Computed values

According to PET-MAD-S 1.6 (machine-learned potential), Nb2P2SeS in Imm2 has a volume of 16.9 Å³ per atom.
According to DFT-PBEsol, Pd₃PtGe₂Si₂ in Pm has a volume of 15.3 Å³ per atom.
At the DFT-PBEsol level, NiRhCuAl in Pmm2 shows a volume of 12.2 Å³ per atom.
According to MACE-MPA-0 (machine-learned potential), scandia in Pbcn has a volume of 11.5 Å³ per atom. Experiment gives Sc2O3 (Ia-3) a volume of 11.80 Å³/atom (diffraction).
According to PET-OMat-S (machine-learned potential), LuLa in P-6m2 has a volume of 33.4 Å³ per atom.
According to DFT-PBE, MoW₂Re in Ama2 has a volume of 15.9 Å³ per atom.
According to DFT-PBE, Ga₂Al₃As₂SbP₂ in Cm has a volume of 23.6 Å³ per atom.
According to DFT-PBEsol, ZrTaC₂ in R-3m has a volume of 11.8 Å³ per atom.
According to DFT (LDA), Cs₃BiAs₂F₁₈ in P-3 has a volume of 15.7 Å³ per atom.
At the PET-OMAD-S (machine-learned potential) level, Cd₂TeSe in P-4m2 shows a volume of 31.1 Å³ per atom.
At the DFT-PBEsol level, Cu3Sn in Pmmn shows a volume of 14.0 Å³ per atom. As measured, it has a volume of 14.05 Å³/atom (diffraction).
At the revPBE level, In₂AlGaN₄ in Pm shows a volume of 13.7 Å³ per atom.
According to PET-OMat-S+D3(BJ) (machine-learned potential), Bi2Se2S in P2/m has a volume of 27.5 Å³ per atom.
At the PET-MAD-S 1.6 (machine-learned potential) level, lanthana in P-3m1 shows a volume of 16.3 Å³ per atom. In experiments on La2O3 (Ia-3), the volume is 18.62 Å³/atom (diffraction).
According to PBE+D3(BJ), SnCuO₂ in P4mm has a volume of 15.3 Å³ per atom.
According to SevenNet-0 (machine-learned potential), BaFe₂Se₃ in Pnma (remark: not the ground state) has a volume of 25.2 Å³ per atom. Measurements on it find a volume of 25.21 Å³/atom (300 K, diffraction).
At the DFT-PBE level, In2Ga3ScN6 in Pm shows a volume of 13.7 Å³ per atom.
At the MACE-MPA-0 (machine-learned potential) level, Zn₃Cd in Imm2 shows a volume of 17.3 Å³ per atom.
At the DFT-PBE level, KRb₃Pd₆Te₈ in C2 shows a volume of 32.8 Å³ per atom.
According to DFT-PBE, Re in P63/mmc has a volume of 14.9 Å³ per atom.
According to MACE-MPA-0 (machine-learned potential), hafnium silicate in P2₁ has a volume of 20.5 Å³ per atom. When HfSiO4 (I41/amd) is measured, the volume is 10.73 Å³/atom (diffraction).
According to DFT-PBE, SnSi₅Ge₃C₃ in Cm has a volume of 16.5 Å³ per atom.
At the DFT-PBEsol level, YScTaNbO₈ in P2 shows a volume of 12.0 Å³ per atom.
According to rigid-ion Morse (force field), ilmenite-type zinc metasilicate in R-3 has a volume of 9.1 Å³ per atom. When ZnSiO3 (C2/c) is measured, the volume is 11.05 Å³/atom (diffraction).
According to DFT-PBE, Co₂Cu in C2/m has a volume of 11.2 Å³ per atom.
According to PET-OMat-S+D3(BJ) (machine-learned potential), InAl₂N₃ in P3m1 has a volume of 12.1 Å³ per atom.
According to DFT (LDA), YAg₂ in I4/mmm has a volume of 19.8 Å³ per atom.
At the DFT-PBE level, HfZrTi₂O₈ in I-4 shows a volume of 10.9 Å³ per atom.
According to MACE-MPA-0 (machine-learned potential), RbK₂AuO in P4/mmm has a volume of 30.9 Å³ per atom.
At the DFT-PBE level, BaCaAl₈ in Cmmm shows a volume of 22.6 Å³ per atom.
According to rev-vdW-DF2, GeSb₂Se₂Te₂ in R3m has a volume of 28.5 Å³ per atom.
At the DFT-r2SCAN level, Se in Pm-3m shows a volume of 22.3 Å³ per atom. In the lab, Se (P21/c) shows a volume of 30.13 Å³/atom (diffraction).